Calculated properties

Compound	Symmetry	Case	Functional	Remark	Result	expt.
NaPd2Te3	P-3m1	-	r2SCAN+rVV10	-	net magnetic moment 0.00 μB/atom	-
BaTl8	I4/mmm	-	r2SCAN+rVV10	-	net magnetic moment 0.00 μB/atom	-
Pd8AgAu2	C2/m	-	DFT-r2SCAN	-	bulk modulus 169 GPa	-
Sr3MgSi2O8	C2/c	-	DFT-HSE06	-	calculated least direct gap 6.64 eV	Sr3MgSi2O8 (monoclinic P21/a, P21/c): band gap = 5.96 eV (powder, diffuse reflectance spectroscopy)
Pb2Mn3O8	R-3m	-	DFT-HSE06	-	calculated band gap 2.73 eV	-
LiNiVO4	P4322	-	DFT-HSE06	the magnetic order is undecided	largest atomic moment 1.70 μB; magnetisation 0.00 T; lead of parallel spins over the best other order 0.0 meV per magnetic atom	-
Bi2Fe2Al2O9	Pbam	neutral O vacancy	DFT-r2SCAN	-	change of the net moment by a vacancy 0.00 μB	-
Zr7TaC8	Fm-3m	-	DFT-r2SCAN	-	net magnetic moment 0.00 μB/atom	-
ottemannite Sn2S3	-	-	an optimally tuned hybrid with spin-orbit coupling	-	calculated band gap 1.34 eV	band gap = 1.1 eV
KCdGeAs2(100) slab	P-1	-	DFT-r2SCAN	-	surface energy 0.27 J/m2	-
SrZn2O3	Immm	-	DFT-HSE06	-	calculated least direct gap 3.62 eV; density 5.96 g/cm³; energy above competing phases 45 meV/atom	-
Cu2GeSeS2(13-1) slab	Cc	-	r2SCAN+rVV10	may be polar	surface energy 0.60 J/m2	-
HoFe2Si2	I4/mmm	-	DFT-r2SCAN	4f moments left out	net magnetic moment 1.00 μB/atom	-
La2ZrO5	Pnma	-	DFT-r2SCAN	-	volume 16.5 Å³/atom	-
AgScSe2	P-3m1	-	DFT-HSE06	-	calculated least direct gap 2.26 eV; calculated band gap with spin-orbit coupling 1.43 eV; density 5.88 g/cm³; energy above competing phases 7 meV/atom	AgScSe2 (orthorhombic, AgErSe2 type, P212121): density = 5.33 g/cm³ (X-ray density)
Na2PdP2O7	C2/c	-	r2SCAN+rVV10	-	density 3.60 g/cm³; energy above competing phases -7 meV/atom; cohesive energy 4.95 eV/atom	-